Computed values

PET-OMAD-S (machine-learned potential) gives Na2LiWO3F3 (R3) an arithmetic mean of the Voigt and Reuss shear moduli of 23.91 GPa, an E_VRH of 61.62 GPa, a single-crystal elastic constant C11 of 84.24 GPa, a single-crystal elastic constant C12 of 31.66 GPa, a single-crystal elastic constant C13 of 30.52 GPa and a single-crystal elastic constant C33 of 82.75 GPa.
OFR2 predicts that HfTiGa2Sb2 (Imma) has an atomic volume of 19.9 Å3/atom.
r²SCAN gives Cu3Au-type TiIr3 an atomic volume of 14.3 Å3/atom. Experiment gives TiIr3 (Pm-3m) a volume of 14.36 Å³/atom (diffraction).
HSE predicts that TiWSi4 (F222) has an atomic volume of 13.6 Å3/atom.
PET-MAD-S 1.6 (machine-learned potential) gives Ba2LaAgF8 (I4/mmm) an arithmetic mean of the Voigt and Reuss shear moduli of 21.10 GPa, an E_VRH of 57.03 GPa, a single-crystal elastic constant C11 of 89.41 GPa, a single-crystal elastic constant C12 of 46.73 GPa, a single-crystal elastic constant C13 of 49.86 GPa and a single-crystal elastic constant C33 of 105.8 GPa.
r²SCAN gives Li2AlGaI8 (C2) a formation energy of -1.10 eV atom⁻¹.
WC gives Ca3PI3 (Pm) (on the lattice of Cd3PI3) a calculated minimum direct energy gap of 0.908 eV.
GGA-PBEsol predicts that Cu3Sc3SeS5 (P31m) has an atomic volume of 20.6 Å3/atom.
r²SCAN predicts that Hf2NbCN2 (Imm2) has a formation energy of -1.48 eV atom⁻¹.
GGA-PBEsol predicts that Ti3Ru (Immm) has a K_0 of 158 GPa.
r²SCAN gives Ag2GaBTe4 (I-4) an atomic volume of 27.5 Å3/atom.
MACE-MPA-0 (machine-learned potential) gives LaNbAl4 (F-43m) a polycrystalline longitudinal sound velocity of 5.980 km s⁻¹, a v_t (polycrystal) of 3.393 km s⁻¹ and a Debye temperature Θ_D from the average sound velocity of 422.8 K.